## (001)-oriented perovskite MgGeO$_{3}$ surface, 5.0 Å slab
MACE-MPA-0 (machine-learned potential) results
surface energy σ: 1.08 J/m^2

## (110)-oriented Al surface [Fm-3m, #225], 12.8 Å slab
PBE results
E$_{vac}$ − E$_{F}$: 4.09 eV
experiment: work function 4.28 eV (fcc, (110) face)

## Li$_{3}$Mg$_{5}$ [Im-3m, #229]
PBEsol results
bulk modulus B$_{0}$: 29 GPa

## HfNbC$_{2}$ [P-6m2, #187]
PBE results
lowest zone-center optical phonon frequency (negative if imaginary): 150.2 cm-1

## Li$_{2}$NbBiO$_{6}$ [R-3, #148]
r2SCAN results
bulk modulus B$_{0}$: 136 GPa

## Ga3Te2Se [Cm]
PBE+D3(BJ) results
average spacing between neighboring layers: 7.237 Å

## Mg2SnBr6 [C2/m]
PBE+D3(BJ) results
average spacing between neighboring layers: 6.285 Å

## NbMnP [Pnma], (010) surface, 5.4 Å film
PBE results
E$_{vac}$ − E$_{F}$: 4.28 eV

## MgSi2 [R-3m], neutral Mg vacancy, 48-atom cell
PBEsol results
average outward displacement of the defect's nearest neighbors: -0.072 Å
maximum host-atom displacement: 0.198 Å

## (100)-oriented Ga$_{2}$AlAs$_{2}$Sb surface [I-4m2, #119], 8.4 Å slab
PBE results
mean nearest-neighbour (NN) spacing: 2.512 Å
slab thickness between the outermost nuclei: 6.883 Å
minimum interatomic distance: 2.453 Å

## Ba2BiSb2 [Immm]
PBEsol results
volume: 35.8 Å³/atom
experiment: volume 36.55 Å³/atom (293 K, diffraction)

## MoPO5 [P4/n]
PBE results
largest single-site spin moment (m$_{max}$): 0.393 Bohr magnetons

## Y$_{2}$PF$_{3}$ [Cmmm, #65], C-on-P substitution, substitution level 1/4
r2SCAN results
cell spin magnetic moment: 1 Bohr magnetons
largest single-site spin moment (m$_{max}$): 0.364 Bohr magnetons

## orthorhombic CaCl2 [Pnnm], (001) surface, 4.1 Å film
PBEsol results
ionization potential: 7.97 eV

## PbSnF$_{4}$ [C222$_{1}$, #20]
HSE06 results
computed max. energy gap near E$_{F}$: 4.229 eV
computed ε(lowest unoccupied) − ε(highest occupied): 4.229 eV
experiment: PbSnF4 (fluorite, Fm-3m): band gap 3.5 eV (quenched to room temperature)

## HgZnS$_{2}$ [Cm, #8], neutral S vacancy defect (next to 3 Hg and 1 Zn), 32-atom supercell, +0.5% in-plane biaxial strain, (10-10)-oriented in the ordered crystal's frame, pure-element reservoirs
PBEsol results
ΔE$_{f}$: 0.80 eV

## GaAlAsSb [Pmm2, #25], Ge-on-Sb substitution, doped at 1 in 8, biaxially strained by -3% in the (001) plane (tetragonal {001})
LDA results
remark: doubtful: it includes the strain energy of another functional's geometry
substitution energy: 0.66 eV

## InAsS$_{4}$ [P2/m, #10], sheet, 1 monolayer
PBE results
E$_{vac}$ − E$_{F}$: 5.98 eV

## (10-10)-oriented wurtzite ZnTe surface [P6$_{3}$mc, #186], 11.3 Å slab
GLLB-SC results
computed minimum direct energy gap: 2.592 eV
experiment: ZnTe (P63mc): band gap 2.3 eV (nanostructure, micro-photoluminescence of single nanowires at room temperature)

## Zn$_{2}$SeTe [P-4m2, #115], neutral Te vacancy defect, 32-atom supercell, elemental reference states
PET-OMat-S (machine-learned potential) results
ΔE$_{f}$: 2.69 eV

## Hf$_{3}$ZrS$_{4}$Se$_{4}$ [Pm, #6], sheet, 2-layer stack
HSE06 results
computed energy band gap: 1.27 eV

## NiPtAs4 [P21/c]
r2SCAN results
DOS within ~0.4 eV of E$_{F}$: 0.155 states/eV per atom
Hill shear modulus: 87.23 GPa
Hill-averaged Young's modulus: 215.7 GPa
energy of mixing ΔE$_{mix}$ (reference states: PtAs$_{2}$ and NiAs$_{2}$, both in space group Pa-3): 14.18 meV atom⁻¹
VRH Poisson's ratio: 0.236
polycrystalline longitudinal sound velocity: 5.299 km/s

## Ca$_{2}$AgGe [Amm2, #38]
PBEsol results
DOS within ~0.2 eV of E$_{F}$: 0.602 states/eV per atom
average band velocity magnitude at E$_{F}$: 3.783 10⁵ m/s

## (10-10)-oriented Co$_{2}$Cu surface [P-3m1, #164], 10.7 Å slab
PBEsol results
DOS within ~0.2 eV of E$_{F}$: 0.892 states/eV per atom
spin polarization near the Fermi level: -62.45 %
largest single-site spin moment (m$_{max}$): 1.799 Bohr magnetons

## KH$_{2}$N [P4$_{2}$/ncm, #138]
r2SCAN results
computed minimum direct energy gap: 3.102 eV

## (010)-oriented Sn$_{2}$Ge$_{2}$C surface [Cm, #8], 7.9 Å slab
PBE results
ionization potential: 4.32 eV

## InSn [Pm-3m, #221], Al-on-In substitution, substitution level 1/16
r2SCAN results
remark: doubtful
DOS within ~0.4 eV of E$_{F}$: 0.444 states/eV per atom

## Ga$_{6}$Te$_{3}$SeS$_{2}$, sheet
PBE+D3(BJ) results
remark: doubtful
ionization potential: 5.53 eV

## MgCdZn$_{2}$O$_{4}$ [Amm2, #38]
LDA results
E$_{form}$: -1.89 eV per atom

## (100)-oriented ThCu$_{2}$Si$_{2}$ surface [I4/mmm, #139], 6.1 Å slab
r²SCAN+D3(BJ)-ATM results
E$_{vac}$ − E$_{F}$: 4.22 eV

## rock-salt RbBr [Fm-3m, #225], neutral Rb vacancy defect, 32 atoms per supercell
r²SCANh results
remark: doubtful
cell spin magnetic moment: 1 Bohr magnetons

## LiFeI$_{4}$ [C2/m, #12], sheet, 1 monolayer
rev-vdW-DF2 results
DOS within ~0.2 eV of E$_{F}$: 0.924 states/eV per atom
spin polarization near the Fermi level: -20.04 %
largest single-site spin moment (m$_{max}$): 3.431 Bohr magnetons